Computed values

Compound; Symmetry; Case; Functional; Remark; Result; measured
C4 Nb3 W1; Pmmn; -; DFT (PBEsol); -; "crystal density 9.86 g/cm3; decomposition energy ΔE_d (compound minus competing phases) 75 meV per atom; DOS at E_F 0.35 per eV per atom"; -
Ir1 O3 V1; P4/nmm; -; r2SCAN+U; -; E_form -1.57 eV/atom; -
Mg3 Mn2 N4; Pnma; -; DFT (r2SCAN); -; E_form -0.76 eV/atom; -
Ni3 Te5 Ti1; P21/m; -; r2SCAN+rVV10; -; E_form -0.41 eV/atom; -
Al1 B4 Y1(101) surface; P4/mmm; -; DFT (r2SCAN); -; E_surf 1.53 J m-2; -
Hf3 N5 Sc1; P-1; -; DFT (r2SCAN); -; calculated smallest direct band-gap energy E_g,dir 1.16 eV; -
Ag1 Al2 O4; Pnnm; double counting: following, bands: r2scan, kelvin: 600; r2SCAN+DMFT at 600 K; -; relative spectral weight of the magnetic ions at the poorer edge of that gap 40 %; -
Li2Be4SiP2; I4/mmm; -; DFT (r2SCAN); -; E_form -0.35 eV/atom; -
As1 Hf1 Te1; Immm; -; DFT (r2SCAN); -; "shear modulus G 50 GPa; Young's modulus E 122 GPa"; -
Cr1 Na1 P2 S6; Fdd2; -; DFT (r2SCAN); -; "maximum magnetic moment on an individual atom 2.72 μ_B; spontaneous magnetization 0.15 T; E(lowest non-FM order) − E(FM) 2 meV per magnetic atom"; -
Ru3Rh; P63/mmc; -; DFT (PBEsol); -; E_form 0.04 eV/atom; -
S6 Ti2 V3; R-3; -; DFT (r2SCAN); -; E_form -1.44 eV/atom; -
Cu1 Ga1 S3 Zn1(110) surface; I212121; -; DFT (r2SCAN); -; E_surf 0.55 J m-2; -
samarium(III) oxide; R-3c; -; r2SCANh; 4f levels left out; calculated smallest direct band-gap energy E_g,dir 5.61 eV; Sm2O3 (cubic, Ia-3): band gap = 5.0 eV
Fr6Te2S; Pnma; -; r2SCAN+rVV10; -; "crystal density 6.10 g/cm3; decomposition energy ΔE_d (compound minus competing phases) 10 meV per atom"; -
Ca1 F2 P2 Pt1; P21/c; non-spin-polarized; DFT (r2SCAN); -; E_form -2.30 eV/atom; -
Mg1 O6 W2; Pbcn; -; r2SCAN+U; the magnetic order is undecided; "maximum magnetic moment on an individual atom 0.39 μ_B; spontaneous magnetization 0.23 T; E(lowest non-FM order) − E(FM) 0.0 meV per magnetic atom"; -
S6 Sb3 Sc1; Pnma; -; r2SCAN+rVV10; -; "crystal density 4.24 g/cm3; decomposition energy ΔE_d (compound minus competing phases) 48 meV per atom; cohesion energy 3.85 eV/atom"; -
P2 Ru1 Zr1; Cmcm; -; r2SCAN+rVV10; -; "crystal density 6.74 g/cm3; decomposition energy ΔE_d (compound minus competing phases) 265 meV per atom; cohesion energy 5.80 eV/atom; DOS at E_F 0.32 per eV per atom"; -
SrSnNbN3; Pbcn; -; PET-MAD, harmonic, on a structure that the potential relaxed and DFT didn't; -; "lowest Γ-point optical phonon frequency from a machine-learned potential (negative if imaginary) 19 cm^-1; ML-potential frequency of the top Gamma-point phonon excluding the LO shift 860 cm^-1; MLIP-predicted frequency of the softest cell-doubling mode (negative for an unstable mode) 13 cm^-1; MLIP minimum phonon frequency ω_min (negative if imaginary, otherwise 0) 0 cm^-1; upper limit of the phonon spectrum predicted by an ML potential 864 cm^-1; MLIP-predicted mean phonon wavenumber 310 cm^-1"; -
Br1 Cl1 Gd1; R3m; -; hybrid DFT (HSE06); -; calculated smallest direct band-gap energy E_g,dir 1.66 eV; -
Fe1 Ge1 Ni2; Fm-3m; -; DFT (r2SCAN); -; E_form -0.14 eV/atom; Fe1 Ge1 Ni2 (alloy, Pm-3m): formation enthalpy = -103.2 kJ/mol (high-temperature direct reaction calorimetry)
La3 Mn2 N6; I4/mmm; -; DFT (r2SCAN); -; E_form -1.12 eV/atom; -
Cu1 O2 Zn1; Pna21; -; r2SCAN+U; -; "crystal density 5.87 g/cm3; decomposition energy ΔE_d (compound minus competing phases) 149 meV per atom"; -
Si2 Tl5; Pmm2; -; DFT (r2SCAN); -; E_form 0.03 eV/atom; -
Al1 Cu1 La1(20-21) surface; P-62m; -; r2SCAN+rVV10; -; E_surf 1.32 J m-2; -
Cr6 Ga1 Ge1(211) surface; Pm-3; -; DFT (r2SCAN); -; WF 4.09 eV; -
Al5 Mn3; I4/mmm; -; DFT (r2SCAN); -; total magnetic moment per atom 0.35 μB/atom; -
Ba2 C1; Fm-3m; -; DFT (r2SCAN); -; V/N 28.8 Å^3/atom; -
AlSn3Sb3; P3m1; -; r2SCAN+rVV10; -; E_form -0.01 eV/atom; -
Li1 Mg1 Mo1 N3; Cc; -; DFT (r2SCAN); -; bulk modulus 88 GPa; -
Al1 Ga1 S3; Cc; -; r2SCANh; -; E_form -1.06 eV/atom; -